According to r2SCAN+rVV10, Fe2IrRh6 in C2/m has a near-Fermi-level density of states (DOS, window half-width ≈ 0.2 eV) of 1.162 states/eV per atom, a spin polarisation near the Fermi level of 19.11 % and a largest on-site spin moment of 3.286 Bohr magnetons.
According to DFT-PBEsol, NaErO2 in R-3m has an average volume per atom of 13 Å^3/atom. In the lab, it shows a volume of 13.72 Å³/atom (diffraction).
According to rSCAN, a neutral Mo vacancy in a sheet of WMoS4 (24-atom cell) has an E_vac − E_VBM of 6.0 eV.
At the DFT-r2SCAN level, a Si-for-Ga substitution (site 4 of 4) in ordered Ga0.8Al0.2P0.8Sb0.2 in Cm (1 out of 12) shows a theoretical widest gap in the density of states around E_F of 0.910 eV and a theoretical energy of the lowest unoccupied state relative to the highest occupied state of 0.000 eV.